DFT results

Crystal; Symmetry; Case; Functional; Remark; Result; measured
HfV3C4; No. 12; -; PBE; -; DOS within ~0.2 eV of E_F 0.509 states/eV per atom; -
hexagonal ZnTe; No. 186; -; r²SCAN; "doubtful; without LO-TO splitting"; highest Γ-point phonon frequency 180 cm-1; ZnTe (zinc blende, F-43m): highest zone-centre phonon 177 cm⁻¹ (single crystal, 300 K, off-resonance Raman)
Sr2ZrRuO6; No. 127; +2% uniaxial strain along [110], other dimensions held; MACE-MPA-0 (machine-learned potential); -; "energy relative to the unstrained structure 3.739 meV per atom; uniaxial stress σ (positive in tension) 4.358 GPa"; -
SbTe2; P-3m1; on the lattice of NiTe2; PBE; -; "DOS within ~0.2 eV of E_F 0.433 states/eV per atom; Fermi velocity averaged over the Fermi surface 12.07 10⁵ m/s"; -
Sn5SeTe4; I4/mmm; -; revTPSS; doubtful: it includes the strain energy of another functional's geometry; ΔE_f -0.34 eV per atom; -
Cd2ZnS2Se; No. 156; +2.25% biaxial strain in the (0001) plane; PBEsol; -; "unit-cell edge length a 4.144 Å; cell length c 19.86 Å; D_calc 4.872 g/cm3; average nearest-neighbour interatomic distance 2.488 Å; minimum first-shell coordination distance d_min of S 2.465 Å; maximum first-shell bond length around sulfur 2.534 Å"; -
Ru2CoPdSi8; No. 10; -; LDA; -; "D_calc 5.741 g/cm3; average nearest-neighbour interatomic distance 2.340 Å; unit-cell edge length a 6.873 Å; length of lattice vector b 3.805 Å; cell length c 7.021 Å; β angle of the conventional unit cell 111.1 °"; -
RbAgCl2; No. 164; -; PW91; -; ΔE_f -1.32 eV per atom; -
HgS; No. 152; -; LDA; -; volume 20.0 Å³ per atom; volume 23.55 Å³/atom (diffraction)
TiSiO4; No. 65; -; GW (G₀W₀@PBE); -; calculated bandgap energy 2.71 eV; -
Pt2AuAg; No. 10; +3.6% shear strain between [010] and [001]; LDA; doubtful; Fermi velocity averaged over the Fermi surface 6.447 10⁵ m/s; -
ordered Mg2Cd0.5Zn0.5As2; No. 6; -1.5% biaxial strain in the (100) plane, other dimensions held; PBE; -; m_h* (harmonic average over directions) 0.239 m_e; -
CsF; Fm-3m; on the lattice of TlF; HSE06; -; calculated bandgap energy 6.89 eV; unstrained CsF (rock salt, Fm-3m): band gap 9.8 eV (mostly low-temperature values)
ZrTi3Si4; Pm; -; LDA; -; volume 15.0 Å³ per atom; -
ordered MgGe0.5Si0.5O3; No. 146; -; SevenNet-0+D3(BJ) (machine-learned potential); without LO-TO splitting; highest Γ-point phonon frequency 743 cm-1; -
T′-phase Nd2CuO4; -; -; LDA+U; doubtful: the cells may be in different spin or electronic states, so their differences needn't come from the stated change; "DOS within ~0.2 eV of E_F 1.241 states/eV per atom; spin polarisation in the vicinity of the Fermi level 93.27 %; largest on-site spin moment 2.802 Bohr magnetons"; ordered moment 1.3 μB (for Nd, roughly, at 0.4 K, by neutron scattering, on a single crystal)